Computed values

Within PBEsol, NbGe2Sb (R3m) is found to have a theoretical density of 7.429 g/cm³, a mean nearest-neighbour (NN) spacing of 2.634 angstrom, a lattice parameter a of 3.658 angstrom, a lattice constant c of 20.83 angstrom and an average nearest-neighbor distance at the 7-coordinate Nb site of 2.763 angstrom.
Within PBEsol, ruarsite (RuAsS) (P21/c) is found to have a theoretical density of 7.233 g/cm³, a mean nearest-neighbour (NN) spacing of 2.326 angstrom, a lattice parameter a of 5.886 angstrom, a b lattice parameter of 5.872 angstrom, a lattice constant c of 5.934 angstrom and a lattice parameter β (conventional cell) of 111.3 deg. When it is measured, the density is 7.08 g/cm³ (arsenopyrite type, 298 K, X-ray density) and a = 5.945, b = 5.92, c = 6.025 Å (X-ray powder diffractometry, on the paper's own axes).
Within PBE, Ga2AlP2Sb (P3m1) is found to have a theoretical density of 4.086 g/cm³, a mean nearest-neighbour (NN) spacing of 2.431 angstrom, a lattice parameter a of 4.055 angstrom, a lattice constant c of 9.991 angstrom and an average nearest-neighbor distance at the 4-coordinate P site of 2.435 angstrom.
Within PBE+D3(BJ), AsAlB2N4 (P3m1) is found to have a theoretical density of 3.800 g/cm³, a mean nearest-neighbour (NN) spacing of 1.708 angstrom, a lattice parameter a of 2.714 angstrom, a lattice constant c of 24.60 angstrom and a mean distance between the As site and its first-shell neighbors of 2.092 angstrom.
Within PBEsol, YF3 (P-3m1) (remark: doubtful) is found to have a theoretical density of 4.211 g/cm³, a mean nearest-neighbour (NN) spacing of 2.236 angstrom, a lattice parameter a of 3.919 angstrom, a lattice constant c of 4.326 angstrom and an average nearest-neighbor distance at the 8-coordinate Y site of 2.273 angstrom. As measured, YF3 (Pnma) has a density of 5.069 g/cm³.
lead zirconate titanate 50/50 (Pb2ZrTiO6) (P4mm) was studied in PBEsol, where its theoretical density equals 7.968 g/cm³, its mean nearest-neighbour (NN) spacing equals 2.038 angstrom, its lattice parameter a equals 5.634 angstrom, its lattice constant c equals 4.264 angstrom and its average nearest-neighbor distance at the 6-coordinate Zr site equals 2.101 angstrom.
MoTi3Hf2N6 (Cm) was studied in PBEsol, where its theoretical density equals 9.279 g/cm³, its mean nearest-neighbour (NN) spacing equals 2.111 angstrom, its lattice parameter a equals 13.40 angstrom, its b lattice parameter equals 3.049 angstrom, its lattice constant c equals 6.128 angstrom and its lattice parameter β (conventional cell) equals 103.4 deg.
Within r2SCAN, B4Ge (R-3m) is found to have a theoretical density of 3.967 g/cm³, a mean nearest-neighbour (NN) spacing of 1.855 angstrom, a lattice parameter a of 6.302 angstrom, a lattice constant c of 12.69 angstrom and a mean distance between the Ge site and its first-shell neighbors of 2.160 angstrom.
PbTiSr2O6 (Fm-3m) was studied in PBE, where its theoretical density equals 6.306 g/cm³, its mean nearest-neighbour (NN) spacing equals 2.168 angstrom, its lattice parameter a equals 8.215 angstrom and its average nearest-neighbor distance at the 12-coordinate Sr site equals 2.906 angstrom.
Within PBE+D3(BJ), SnHfS4 (P3m1) is found to have a theoretical density of 5.295 g/cm³, a mean nearest-neighbour (NN) spacing of 2.557 angstrom, a lattice parameter a of 3.632 angstrom, a lattice constant c of 11.68 angstrom and an average nearest-neighbor distance at the 6-coordinate Hf site of 2.543 angstrom.
Within PBE, Sc4In3N7 (R-3m) (R-3m order with 14% unlike pairs) is found to have a theoretical density of 6.066 g/cm³, a mean nearest-neighbour (NN) spacing of 2.292 angstrom, a lattice parameter a of 3.257 angstrom and a lattice constant c of 55.63 angstrom.
Within PBE, L12 Zn3Nb (Pm-3m) is found to have a theoretical density of 7.861 g/cm³, a mean nearest-neighbour (NN) spacing of 2.784 angstrom, a lattice parameter a of 3.938 angstrom and an average nearest-neighbor distance at the 12-coordinate Nb site of 2.784 angstrom. Experiment gives it a = 3.934 Å (diffraction).